Computed values

According to DFT (LDA), B1 ScSb (remark: without LO-TO splitting) has a highest-frequency Γ mode without LO–TO splitting of 228 cm⁻¹.

According to DFT (r2SCAN), fluorite-type Al2Cu (Fm-3m) (-2% biaxial strain in the (001) plane) has a volume of 15 Å^3/atom. Experiment gives unstrained Al2Cu (I4/mcm) a volume of 14.96 Å³/atom (diffraction).

According to HSE03, a 2D sheet of PtZrTiS6 has an electron affinity (EA) of 5.0 eV.

At the CHGNet 0.3.0 (machine-learned potential) level, orthorhombic ZrSnSi2O8 (Immm) (ε_biax = -4.5% in the (001) plane) shows a volume of 10 Å^3/atom.

According to DFT-PBEsol, trigonal La2O2Se (P-3m1) (+2% strain along the [0001] axis, no transverse cell relaxation) has an average nearest-neighbor distance ⟨d_NN⟩ of 2.564 Å, a distance from oxygen to the closest atom in its first coordination shell of 2.421 Å and a longest O bond length in the first coordination shell of 2.423 Å.

According to SevenNet-l3i5 (machine-learned potential), In3Te2S (P-3m1) has a single-crystal elastic constant C44 of 20.05 GPa, a Poisson's ratio from the Hill-averaged bulk and shear moduli of 0.337, a polycrystalline P-wave velocity of 3.220 km s⁻¹, a polycrystalline shear wave velocity of 1.598 km s⁻¹ and a Debye characteristic temperature from elastic data of 175.8 K.

At the DFT (LDA) level, WMoS2Se2 (Cm) shows a calculated smallest direct gap of 1.335 eV. In experiments on WMoS2Se2 (alloy, P63/mmc), the optical gap is 1.74 eV (nanostructure, UV-Vis absorbance).

According to DFT-PBE, tetragonal RuCo4Si10 (I4/mmm) (ε_biax = +2% in the (001) plane) has a unit cell dimension a of 3.852 Å, a c lattice constant of 27.14 Å, a mass density of 5.093 g/cm^3, an average nearest-neighbor distance ⟨d_NN⟩ of 2.337 Å, a distance from silicon to the closest atom in its first coordination shell of 2.324 Å and a longest Si bond length in the first coordination shell of 2.724 Å.

According to DFT-PBEsol, rhombohedral CdGePBi (R3m) (remark: doubtful) has a N(E) within ~0.2 eV of E_F of 0.314 states/eV per atom.

At the DFT-PBE level, cubic AlN (Fm-3m) (ε_biax = -1% in the (001) plane) shows a strain energy per atom of 2.578 meV per atom and a direction-averaged in-plane stress σ_ip (positive for tension) of -4.869 GPa.

At the DFT (r2SCAN) level, rhombohedral CsAsF6 (R-3) shows a volume of 17 Å^3/atom.

According to DFT (r2SCAN), a 2D sheet of ordered W0.5Mo0.5O3 (biaxial strain ε_∥ = +0.8%) has a calculated smallest direct gap of 2.877 eV.